Calculated properties

ordered Mg0.75Zn0.25O (R-3m, no. 166), temp. 300 K / r2SCAN meta-GGA / third-order anharmonic force in classically sampled thermal configurations as a percent of the harmonic force 14 / 4ph percentage of the scattering rate of heat-carrying modes 10 / Wigner coherence term as a percentage of total κL 4
As1 Ca1 Cu1 O4 (Imma, no. 74) / r²SCAN with spin–orbit coupling / intrinsic conductivity normalised by the relaxation time τ at 900 K 9.6e-05 ×10¹⁸ per Ω m s
Ba2 H4 Pd1 (Pnma, no. 62), p-type transport / HSE06 with spin–orbit coupling / Seebeck coefficient α for a doping density of 1e+18/cm³ at 300 K 640 μV K⁻¹ / Seebeck coefficient α for a doping density of 1e+19/cm³ at 300 K 443 μV K⁻¹ / Seebeck coefficient α for a doping density of 1e+20/cm³ at 300 K 254 μV K⁻¹ / Seebeck coefficient α for a doping density of 1e+21/cm³ at 300 K 94 μV K⁻¹
low-pressure Mg3BN3 / r2SCAN meta-GGA / percent change in lattice parameter a per 1% change in volume 0.36 / Δc/c0 in percent at a ΔV/V0 of 1% 0.27
Al1 Ge1 Se3 (P-31m, no. 162) / r²SCAN+rVV10 / root-mean-square displacement of Al along one axis at 298 K 0.111 Å / root-mean-square displacement of Ge along one axis at 298 K 0.101 Å / root-mean-square displacement of Se along one axis at 298 K 0.103 Å
Lu5Y3O12 (I212121) / r2SCAN meta-GGA / max. longitudinal piezo coefficient e 0.02 C/m2 / highest longitudinal piezoelectric charge constant d 0.1 pC/N / largest shear component of the piezoelectric strain tensor 0.3 pC/N / magnitude of the hydrostatic piezoelectric coefficient dh 0.0 pC/N / maximum longitudinal g coefficient 0.9 mV m/N / maximum k_t² 0.0 %
BaMg(CO3)2 (R-3c) / r2SCAN meta-GGA / mean atomic volume 12 Å3/atom [experiment: BaMg(CO3)2 (R32): volume 12.19 Å³/atom (diffraction)]
Ag2 Al1 Fe1 O4 (P-3m1, no. 164), temp. 600 K / r²SCAN+U / lattice thermal conductivity 11 W/(m K) / isotopically pure lattice thermal conductivity 11 W/(m K) / κ_lat (grain size 100 nm) 8.3 W/(m K) / lattice contribution to the thermal diffusivity 3.3 mm²/s / volumetric heat capacity at constant volume 3.29 MJ/(m³ K) / mode-heat-capacity-weighted average anharmonic linewidth as a percentage of frequency 3.1
Co1 Mg6 Mn1 O8 (P4/mmm, no. 123), temp. 300 K / r²SCAN+U / frequency at which the normalised accumulated lattice thermal conductivity reaches 50% 96 1/cm / frequency at which the normalised accumulated lattice thermal conductivity reaches 90% 305 1/cm
Al1 Nb3 O24 P6 (R3, no. 146) / r2SCAN meta-GGA / Raman shift of the strongest line 1325 1/cm / % of total integrated Raman intensity in the dominant peak 20 / Raman scattering efficiency of the most intense mode 170 ×10⁻⁹ per cm per sr / Raman efficiency summed over all modes 820 ×10⁻⁹ per cm per sr / average high-frequency dielectric constant ε∞ 3.23
Ag1 Ba1 Pd1 Sr1 (Amm2, no. 38) / r2SCAN meta-GGA / plasma energy ħω_p along a 4.0 eV / plasma frequency along the b axis 3.5 eV / Drude plasma energy ħω_p in the c direction 3.1 eV
TiOBr (Pmmn), at 600 K / r²SCAN+U+rVV10 / lattice thermal conductivity 4.2 W/(m K) / isotopically pure lattice thermal conductivity 4.2 W/(m K) / κ_lat (grain size 100 nm) 3.5 W/(m K) / lattice contribution to the thermal diffusivity 2.0 mm²/s / volumetric heat capacity at constant volume 2.10 MJ/(m³ K) / mode-heat-capacity-weighted average anharmonic linewidth as a percentage of frequency 4.8